crystal  space group  system  functional  remark  highest-frequency Γ mode without LO–TO splitting [1/cm]  observed
CuAlSb$_2$P$_2$  C2, monoclinic  -  MACE-MPA-0 (machine-learned potential)  without LO-TO splitting  332  -
BaGaGeH  P3m1, trigonal  +4.5% biaxial (11-20) strain at constant perpendicular cell length  PBE+D3  without LO-TO splitting  985  -
Al$_3$GaN$_4$  Pm-3m, cubic  at 8 gigapascals  DFT (PBEsol)  without LO-TO splitting  703  -
Hf$_3$Si$_3$N$_8$  R3, rhombohedral  -  PET-MAD-S 1.6+D3(BJ) (machine-learned potential)  without LO-TO splitting  916  -
antifluorite Li2Te  Fm-3m  +0.75% uniaxial strain along [001]  rSCAN  without LO-TO splitting  299  -
Cd2SeTe  R3m  -  DFT (PBE)  without LO-TO splitting  164  -
zinc-blende CdTe  -  -4.5% strain along the [111] axis, no transverse cell relaxation  Stillinger-Weber (force field)  without LO-TO splitting  176  unstrained CdTe (F-43m): highest zone-centre phonon = 141 cm⁻¹ (Raman scattering)
CuBr  Pa-3  at 6 GPa  GFN1-xTB (tight binding)  without LO-TO splitting  234  CuBr (F-43m) at ambient pressure: highest zone-centre phonon = 135 cm⁻¹ (77 K, inelastic neutron scattering)
hcp Cd  -  -  PET-OMat-S (machine-learned potential)  without LO-TO splitting  101  -
In4Te2SeS  P3m1  -  PBE+D3(BJ)  without LO-TO splitting  227  -
SnO  -  sheet, +2.4% uniaxial strain along a shortest lattice vector  DFT (PBE)  without LO-TO splitting  508  -
cubic CsPbBr3  Pm-3m  -  DFT (PBE)  without LO-TO splitting  76  -